formula, symmetry, case, theory, remark, highest zone-center phonon [cm⁻¹], experiment
Cd5S2SeTe2, I-4m2, -, LDA, without LO-TO splitting, 280, -
SnGe3, "Cmcm, #63", -, PBE, without LO-TO splitting, 252, -
tellurium-I, -, -, r²SCAN+D3(BJ), without LO-TO splitting, 138, "highest zone-centre phonon 141.1 cm⁻¹ (hexagonal (trigonal) tellurium, Raman)"
Y2ScGaN4, "I4/mmm, #139", -, SevenNet-l3i5 (machine-learned potential), without LO-TO splitting, 555, -
InBPSb, R3m, at 1.5 GPa, r2SCAN, without LO-TO splitting, 692, -
Na3AsSe4, I-43m, -, PBEsol, without LO-TO splitting, 279, -
rutile tin dioxide, -, uniaxially strained by +0.75% along [100], SevenNet-l3i5 (machine-learned potential), without LO-TO splitting, 721, "unstrained SnO2 (rutile (cassiterite), P42/mnm): highest zone-centre phonon 773 cm⁻¹ (Raman)"
Ni4TiSiO8, "F-43m, #216", lattice parameters set to Ni4TiGeO8 values, PBEsol, without LO-TO splitting, 725, -
B2 RuAl, Pm-3m, -, LDA, without LO-TO splitting, 326, -
WS2 (tungsten disulfide), -, 2D form, PBE, without LO-TO splitting, 428, -
Cd2HgZnSe4, "P3m1, #156", -, PBE, without LO-TO splitting, 206, -
Al5C3N, "P63/mmc, #194", uniaxially strained by +1% along [0001], PBEsol, without LO-TO splitting, 814, "unstrained Al5C3N (P63mc): highest zone-centre phonon 855 cm⁻¹ (powder, Raman backscattering)"
LiAlSe2 (lithium aluminum selenide), "R-3m, #166", -, optB88-vdW, without LO-TO splitting, 403, -
Pb4C3Ge, P-4m2, -, PET-OMat-S (machine-learned potential), without LO-TO splitting, 468, -
B2 CoAl, Pm-3m, -, r2SCAN, without LO-TO splitting, 350, -
WMoO6, "Pmm2, #25", -, PBE, without LO-TO splitting, 935, -
L10 PdMn, "P4/mmm, #123", -, CHGNet 0.3.0 (machine-learned potential), not the ground state; doubtful: it relaxed to a cell whose proportions differ from the given one's by over 8%; without LO-TO splitting, 136, -
CdI2-type tin diselenide, -, uniaxially strained by -2.25% along [0001], PBE+D3(BJ), without LO-TO splitting, 238, -
MgLa2P2Te, P-6m2, -, PET-OMat-S (machine-learned potential), without LO-TO splitting, 486, -
SrAl2TiO6, "P4/mmm, #123", -, MACE-MPA-0 (machine-learned potential), without LO-TO splitting, 875, -
MgCdIn4Te8, "F-43m, #216", -, PET-OMAD-S (machine-learned potential), without LO-TO splitting, 229, -
rocksalt cesium chloride, "Fm-3m, #225", at 4 gigapascals, PBE, without LO-TO splitting, 140, "CsCl (Pm-3m): highest zone-centre phonon 101 cm⁻¹ (film, far-infrared transmission)"
BAs (boron arsenide), "P63/mmc, #194", uniaxially strained by +1.5% along [11-20], LDA, without LO-TO splitting, 831, "unstrained BAs (zinc blende, F-43m): highest zone-centre phonon 698 cm⁻¹ (single crystal, 294 K, Raman spectroscopy)"
2H-silicon carbide, -, +0.75% biaxial strain parallel to (0001), r2SCAN, without LO-TO splitting, 840, "unstrained SiC (3C (zinc blende), F-43m): highest zone-centre phonon 797.5 cm⁻¹ (292 K, FTIR reflectance)"
VTaO4, "P-4m2, #115", -, CHGNet 0.3.0 (machine-learned potential), without LO-TO splitting, 592, -
CuFe5Se6, "P-3m1, #164", -, SevenNet-l3i5 (machine-learned potential), without LO-TO splitting, 255, -
InGa4N5, "I-4m2, #119", -, PET-OMAD-S+D3(BJ) (machine-learned potential), without LO-TO splitting, 685, -
La2MnTiO6, "Fm-3m, #225", -, PBEsol, without LO-TO splitting, 751, -
TaS2 (tantalum disulfide), -, 2D form, PBE, without LO-TO splitting, 366, -
CaPd5, "P6/mmm, #191", -, LDA, without LO-TO splitting, 294, -
Cu2InGaO4, "P-3m1, #164", -, PBE+D3, without LO-TO splitting, 703, -
La2O3 (lanthanum oxide), "P-3m1, #164", -, PET-OMat-S (machine-learned potential), without LO-TO splitting, 428, "highest zone-centre phonon 408 cm⁻¹ (single crystal, Raman spectroscopy)"